DFT results

Task: estimate the SCAN result for ordered Zr0.75Ti0.25Se2 (Pmm2).
Answer: hole mass (harmonic mean over directions) 0.531 m_e

When Cu2Se (α, Fm-3m) is measured, the band gap is 1.25 eV.
Task: estimate the GW (G0W0 from PBE) result for Cu2Se (cuprous selenide) (R-3m).
Answer: calculated smallest direct gap 0.397 eV

Task: estimate the GGA-PBEsol result for PbZnTe2 (R-3m).
Answer: elastic constant C13 41.36 GPa, elastic constant C33 82.36 GPa, elastic constant C44 23.52 GPa, Poisson's ratio (Hill average) 0.337, longitudinal speed of sound in a polycrystal 3.139 km/s and transverse speed of sound in a polycrystal 1.557 km/s

Q: What does r2SCAN meta-GGA give for CsCl-type ScAg?
A: The bulk modulus is 89 GPa.

Q: What does GGA-PBE give for La2CdMoO6 (R-3) (remark: doubtful: it includes the strain energy of another functional's geometry)?
A: The formation energy is -2.58 eV/atom.

Task: estimate the MACE-MPA-0 (machine-learned potential) result for In5GaAlN7 (R3m).
Answer: formation energy -0.17 eV/atom

Q: What does GGA-PBEsol give for BiCuCoSn (P3m1)?
A: The density is 10.21 g/cm³, the lattice constant a is 4.057 Å, the lattice constant c is 5.138 Å and the mean distance from the Bi site to its 6 nearest neighbours is 2.692 Å.

Task: estimate the MACE-MPA-0 (machine-learned potential) result for ordered PdIn0.5Al1.5 (Fmm2) (+2% biaxial strain in the (100) plane).
Answer: volume 17.7 Å³/atom

Measurements on SiC (P3m1) find a volume of 10.33 Å³/atom (diffraction).
Q: What does EDIP (force field) give for 33R-silicon carbide?
A: The volume is 10.4 Å³/atom.

Q: What does MACE-MPA-0 (machine-learned potential) give for PdNiSi2 (P21/m) (+1% biaxial strain in the (001) plane)?
A: The volume is 13.5 Å³/atom.

Q: What does r2SCAN meta-GGA give for BiRuO3 (R3c) (+4.5% shear strain between [0001] and [1-100])?
A: The density of states within about 0.2 eV of the Fermi level is 0.623 states/eV per atom, the energy relative to the unstrained cell is 6.513 meV/atom and the shear stress is 3.817 GPa.

When unstrained BaAg2S2 (P-3m1) is measured, a = 4.386, c = 7.194 Å (diffraction).
Q: What does GGA-PBEsol give for BaAg2S2 (P-3m1) (-3% biaxial strain in the (10-10) plane)?
A: The lattice constant c is 6.933 Å, the density is 6.223 g/cm³, the mean distance to the nearest neighbour is 2.677 Å, the shortest distance from S to its first shell of neighbours is 2.582 Å, the longest distance from S to its first shell of neighbours is 2.628 Å and the strain normal to the (10-10) plane is 2.689 %.

Task: estimate the GGA-PBEsol result for a 2D form of MoSSe (+1% biaxial strain in its plane).
Answer: ionization potential 5.66 eV

Q: What does GGA-PBEsol give for ordered BaHf0.75Zr0.25S3 (P-1) (-3% uniaxial strain along [001])?
A: The hole mass (harmonic mean over directions) is 0.344 m_e, the energy relative to the unstrained cell is 8.965 meV/atom and the uniaxial stress, positive in tension is -4.055 GPa.

Task: estimate the GGA-PBE result for ordered Hf0.2Zr0.8O2 (R-3m).
Answer: formation energy -3.38 eV/atom

Q: What does GGA-PBE give for Cd4HgTe5 (R3m) (remark: doubtful: it includes the strain energy of another functional's geometry)?
A: The formation energy is -0.37 eV/atom.